First-principles data

compound  space group  case  theory  remark  result  experiment
CaZr4O8  R-3m  -  vdW-DF  -  density of states within about 0.4 eV of the Fermi level 0.324 states/eV per atom  -
monoclinic Ta$_{3}$VO$_{10}$  Pm  uniaxial strain ∥ [010]: -1%  PBE  -  energy relative to the unstrained cell 1.045 meV/atom; uniaxial stress, positive in tension -2.216 GPa  -
monoclinic HfZrN$_{2}$O  Cm  -  PBEsol  doubtful  electron effective mass 1.64 m_e  -
rhombohedral HfSnSe$_{4}$  R-3m  at a pressure of 6 GPa  rev-vdW-DF2  -  volume 21.7 Å³/atom  -
orthorhombic W$_{2}$IrAg  Pmm2  -  optB86b-vdW  -  density of states within about 0.2 eV of the Fermi level 0.661 states/eV per atom; mean Fermi velocity 3.938 10⁵ m/s  -
monoclinic Hf$_{2}$TiMoSi$_{2}$  P2$_{1}$/m  -  WC  doubtful: it includes the strain energy of another functional's geometry  formation energy -0.76 eV/atom  -
trigonal MgCd$_{2}$O$_{3}$  P3m1  -  PBEsol  -  density 5.543 g/cm³; mean distance to the nearest neighbour 2.089 Å; lattice constant a 3.485 Å; lattice constant c 16.93 Å; mean distance from the Cd site to its 4 nearest neighbours 2.177 Å  -
wurtzite cadmium(II) telluride  -  -  PBE+D3  without LO-TO splitting  highest zone-center phonon 157 cm-1  CdTe (F-43m): highest zone-centre phonon = 141 cm⁻¹ (Raman scattering)
monoclinic Zr$_{3}$GeO$_{8}$  P2/m  -  PBE  without LO-TO splitting  highest zone-center phonon 750 cm-1  -
cubic perovskite strontium titanium trioxide  -  (001)-plane biaxial strain: -4.5%  PBE  -  volume 11.5 Å³/atom  unstrained SrTiO3 (Pm-3m): volume = 11.91 Å³/atom (diffraction)
trigonal ordered Cd$_{0.5}$Zn$_{0.5}$Te  P3m1  -  PBE0  -  calculated band gap 2.12 eV  -
orthorhombic Li$_{3}$AgAuBr$_{5}$  Imm2  -  PBE+D3(BJ)  -  density 5.621 g/cm³; mean distance to the nearest neighbour 2.704 Å; lattice constant a 3.914 Å; lattice constant b 5.441 Å; lattice constant c 20.12 Å; mean distance from the Br site to its first shell of neighbours 2.723 Å  -
Al6S7  P21/m  -  LDA  doubtful: it includes the strain energy of another functional's geometry  formation energy -1.00 eV/atom  -
SnGeSeTe  P4mm  -  PBE  -  formation energy -0.25 eV/atom  -
tetragonal Na$_{2}$La$_{2}$Si$_{3}$O$_{10}$  I4/mmm  -  r²SCAN+D3(BJ)  -  electron effective mass 1.23 m_e  -
Ti3Mo3Al2C4  P-3m1  -  PET-MAD-S 1.6 (machine-learned potential)  -  shear modulus (Hill average) 106.8 GPa; Young's modulus (Hill average) 262.7 GPa; elastic constant C11 281.1 GPa; elastic constant C12 81.99 GPa; elastic constant C13 112.1 GPa; elastic constant C33 283.8 GPa  -